Simulation summary

Crystal & Symmetry & measured & Method & Remark & Formation energy [eV/atom] \\
\hline
tetragonal Ru$_2$Mg$_2$P & P4/mbm & - & PET-OMat-S (machine-learned potential) & - & -0.4 \\
tetragonal TaZrLaO$_6$ & P4$_2$nm & - & DFT-r2SCAN & - & -3.5 \\
rhombohedral OsLi$_2$Cl$_6$ & R$\bar{3}$ & - & r²SCAN+rVV10 & doubtful: it includes the strain energy of another functional's geometry & -1.3 \\
orthorhombic NiSbTe & Pmn2$_1$ & - & DFT-r2SCAN & - & -0.2 \\
trigonal Hg$_2$Zn$_2$Se$_3$Te & P3m1 & - & r²SCAN+rVV10 & - & -0.4 \\
tetragonal TlMgRbF$_4$ & I4mm & - & r²SCAN+D3(BJ) & - & -3.1 \\
hexagonal Pd$_5$Sr & P6/mmm & - & r²SCAN-L & - & -0.4 \\
chalcopyrite ZnGeSb$_2$ & - & - & DFT-r2SCAN & - & -0.1 \\
Zr$_{2}$MoRh & P4/mmm, No. 123 & - & SCAN & - & -0.5 \\
monoclinic Zn$_2$PtNi$_3$La$_4$ & Cm & - & AM05 & doubtful: it includes the strain energy of another functional's geometry & -0.5 \\
tetragonal SnCdSe$_2$ & P4/mmm & - & DFT-r2SCAN & - & -0.5 \\
tetragonal Au$_4$Sc & I4/m & formation enthalpy -286.5 kJ/mol (high-temperature direct synthesis calorimetry) & DFT-HSE06 & - & -0.6 \\
monoclinic SnCaBa$_2$Se$_2$S$_2$ & P2/m & - & DFT-PBEsol & - & -1.6 \\
Zn2SnS2Se & P3m1 & - & DFT (LDA) & - & -0.5 \\
rhombohedral Sc$_2$SiS & R$\bar{3}$m & - & PET-OMAD-S (machine-learned potential) & - & -1.4 \\
Ga5AlNP5 & Cm & - & AM05 & doubtful: it includes the strain energy of another functional's geometry & -0.4 \\
PbSi3Ge4 & R3m & - & PET-OMAD-S (machine-learned potential) & - & 0.1 \\
trigonal Si$_5$Ge & P3m1 & - & BLYP & doubtful: it includes the strain energy of another functional's geometry & 0.0 \\
Ta4Zr3TiSi4 & C2/m & - & DFT-HSE06 & - & -0.4 \\
trigonal AlGa$_2$Pd$_2$ & P$\bar{3}$m1 & - & PET-OMat-S (machine-learned potential) & - & -0.6 \\
tetragonal AlGa$_2$InAs$_4$ & I$\bar{4}$ & - & MS-B86bl & - & -0.4 \\
orthorhombic Zn$_2$Cd$_3$Se$_2$S$_2$Te & Imm2 & - & optB88-vdW & doubtful: it includes the strain energy of another functional's geometry & -0.6 \\
monoclinic ZrHf$_2$S$_6$ & Cm & - & mBEEF & - & -1.7 \\
tetragonal AlCu$_2$BSe$_4$ & I$\bar{4}$ & - & DFT-r2SCAN & - & -0.5 \\
tetragonal NiPtGe & P4/nmm & - & DFT-r2SCAN & - & -0.4 \\
tetragonal Zn$_4$S$_2$SeTe & I$\bar{4}$ & - & DFT-r2SCAN & - & -0.8 \\
tetragonal ZnAu$_4$In$_3$ & P4/mmm & - & PET-MAD-S 1.6 (machine-learned potential) & - & -0.1 \\
rhombohedral IrAuS$_2$ & R$\bar{3}$m & - & DFT (LDA) & - & -0.4 \\
monoclinic Nb$_3$SeO$_8$ & C2/m & - & MS-PBEl & doubtful: it includes the strain energy of another functional's geometry & -1.7 \\
orthorhombic AlGa$_3$As$_3$Sb & Amm2 & - & DFT-r2SCAN & - & -0.4 \\
hexagonal TiSc$_2$B$_6$ & P6/mmm & - & DFT (LDA) & - & -1.0 \\
trigonal PbGe$_8$Si$_3$ & P3m1 & - & BEEF-vdW & - & 0.1 \\